orthorhombic iron diselenide, +2.4% (100) biaxial strain, out-of-plane dimension fixed | DFT (PBEsol) | mean distance to the nearest neighbour 2.377 Å | shortest distance from Fe to its first shell of neighbours 2.377 Å | longest distance from Fe to its first shell of neighbours 2.378 Å
AlB2N2P in P3m1, (0001) in-plane biaxial strain of +1.5% | r2SCAN meta-GGA | lattice constant a 3.032 Å | lattice constant c 7.392 Å | density 3.035 g/cm³ | mean distance to the nearest neighbour 1.659 Å | shortest distance from N to its first shell of neighbours 1.518 Å | longest distance from N to its first shell of neighbours 1.572 Å
Cd3STe2 in I-4m2 | PBEsol+D3 | volume 29.4 Å³ per atom
K2PdC2 in P-3m1, uniaxially strained by +1.5% along [0001] | DFT (PBEsol) | mean transverse strain -0.294 %
antifluorite rubidium selenide in Fm-3m, -2.25% (001) biaxial strain, out-of-plane dimension fixed | r2SCAN meta-GGA | energy relative to the unstrained cell 5.306 meV/atom | mean in-plane stress, positive in tension -0.883 GPa
scandium phosphide in Fm-3m, in the unit cell of ScAs | DFT (PBEsol) | bulk modulus 72 GPa
B2 LuHg | PET-OMAD-S (machine-learned potential) | volume 23.1 Å³ per atom [measured: volume 23.46 Å³/atom (diffraction)]
magnesium germanium arsenide in R-3m | r2SCAN meta-GGA | density of states within about 0.2 eV of the Fermi level 0.508 states/eV per atom | mean Fermi velocity 6.189 10⁵ m/s
alpha-lanthanum dicarbide, P = 4 GPa | DFT (PBE) | volume 16.4 Å³ per atom [measured: LaC2 (I4/mmm) at ambient pressure: volume 16.95 Å³/atom (diffraction)]
Ba3CaS4 in Pm-3m | DFT (PBE) | volume 31.3 Å³ per atom
alpha-alane (aluminum hydride), P = 6 GPa | DFT (PBEsol) (remark: without LO-TO splitting) | highest zone-center phonon frequency 1973 cm⁻¹
TiTaCN in P3m1 | AM05 | density of states within about 0.2 eV of the Fermi level 0.273 states/eV per atom | mean Fermi velocity 4.346 10⁵ m/s
SrSi2 in R-3m | r2SCAN meta-GGA | lowest optical phonon at the zone centre (negative if imaginary) 129.2 cm⁻¹
ω-titanium | DFT (PBEsol) | resistivity times mean free path, ρλ (in the basal plane) 13.19 10⁻¹⁶ Ω m² | resistivity times mean free path, ρλ (along c) 15.25 10⁻¹⁶ Ω m²
cubic barium fluoride, uniaxially strained by +1.2% along [001] | DFT (PBEsol) | lowest optical phonon at the zone centre (negative if imaginary) 181.1 cm⁻¹ | mean lattice thermal conductivity at 300 K 6.213 W/(m K) | lattice thermal conductivity across the c axis at 300 K 6.197 W/(m K) | lattice thermal conductivity along the c axis at 300 K 6.245 W/(m K) | mean lattice thermal conductivity at 300 K with a single isotope of each element 6.227 W/(m K) [measured: unstrained BaF2 (Fm-3m): thermal conductivity 11.7 W/(m K); unstrained BaF2 (fluorite, Fm-3m): thermal conductivity 12 W/(m K) (300 K)]
IrAsSe in P2_13 | DFT (PBEsol) (remark: without LO-TO splitting) | highest zone-center phonon frequency 278 cm⁻¹
ordered W0.5Mo0.5 in P2_1/m | r2SCAN meta-GGA | density of states within about 0.2 eV of the Fermi level 0.461 states/eV per atom | mean Fermi velocity 7.865 10⁵ m/s | Drude plasma energy (mean over directions) 7.896 eV
Ti2Pt2GeSi in P-4m2, +4.5% shear strain between [001] and [110] | DFT (PBEsol) | energy relative to the unstrained cell 9.716 meV/atom | shear stress 4.084 GPa
BaAl4 in Fmmm | DFT (PBEsol) | elastic Debye temperature 350.6 K
TiW3Al2C2 in P3m1 | SevenNet-l3i5 (machine-learned potential) | lowest optical phonon at the zone centre (negative if imaginary) 41.19 cm⁻¹
InW in Pm-3m | DFT (PBEsol) | density of states within about 0.4 eV of the Fermi level 0.896 states/eV per atom | highest zone-centre vibration of the computed cell 196.7 cm⁻¹ | energy of mixing from W and In in the Im-3m structure 906.4 meV/atom
CdAu5 in F-43m | DFT (PBEsol) | volume 18.7 Å³ per atom
Pd in Fm-3m | DFT (PBEsol) | density of states within about 0.2 eV of the Fermi level 2.120 states/eV per atom | mean Fermi velocity 2.958 10⁵ m/s | Drude plasma energy (mean over directions) 7.484 eV | resistivity times mean free path, ρλ (mean over directions) 4.056 10⁻¹⁶ Ω m² [measured: plasma energy 6.5 eV (crystalline, Drude fit)]
WC-type niobium nitride | DFT (PBEsol) | lattice constant a 2.935 Å | lattice constant c 2.857 Å | density 8.331 g/cm³ | mean distance to the nearest neighbour 2.216 Å | shortest distance from N to its first shell of neighbours 2.216 Å | longest distance from N to its first shell of neighbours 2.216 Å [measured: a = 2.95, c = 2.772 Å (WC type, N-deficient, NbN0.80-NbN0.90); NbN (cubic, Fm-3m): density 8.47 g/cm³ (298 K)]
NaCl-type silver chloride, NaCl-type starting structure | DFT (PBEsol) | shear modulus (Hill average) 7.82 GPa | Young's modulus (Hill average) 22.42 GPa | elastic constant C11 78.08 GPa | elastic constant C12 46.24 GPa | elastic constant C44 4.64 GPa | Poisson's ratio (Hill average) 0.434 [measured: shear modulus 8.1 GPa (rock salt, 300 K, Hill average of single-crystal constants, ultrasonic pulse), Young's modulus 20 GPa, C11 60.1 GPa (single crystal, 293 K, ultrasonic), C12 36.1 GPa (cubic, single crystal, 298 K), C44 6.25 GPa (NaCl structure, single crystal, 298 K), Poisson's ratio 0.41 (cerargyrite)]
rocksalt strontium telluride in Fm-3m, P = 2 GPa | DFT (PBE) | volume 35.9 Å³ per atom
InGaP2 in P3m1, +1.2% uniaxial strain along [0001] | GFN1-xTB (tight binding) | volume 24.3 Å³ per atom
AlBAs2 in P-4m2 | GW (G0W0 from PBE) | calculated smallest direct gap 1.308 eV
VWSi4 in Cmmm | DFT (PBEsol) | formation energy -0.50 eV per atom
cadmium telluride, uniaxially strained by -3% along [001] | PBEsol on HSE06 bands with spin–orbit coupling | electron mobility at 300 K (mean over directions) 1303 cm²/(V s) | electron mobility at 300 K (along the stress) 1314 cm²/(V s) | electron mobility at 300 K (across the stress, on average) 1298 cm²/(V s) | hole mobility at 300 K (mean over directions) 141.6 cm²/(V s) | hole mobility at 300 K (along the stress) 187.7 cm²/(V s) | hole mobility at 300 K (across the stress, on average) 118.5 cm²/(V s) [measured: unstrained CdTe (F-43m): electron mobility 1000 cm²/(V s) (298 K), hole mobility 100 cm²/(V s) (maximum value)]
TiAgAl in I4mm, in the unit cell of TiCuAl | r2SCAN meta-GGA | resistivity times mean free path, ρλ (in the basal plane) 12.45 10⁻¹⁶ Ω m² | resistivity times mean free path, ρλ (along c) 11.56 10⁻¹⁶ Ω m²
ordered Ga0.5Al0.5N in R-3m, in the unit cell of InAlN2 | PBE0@PBE | calculated band gap 2.87 eV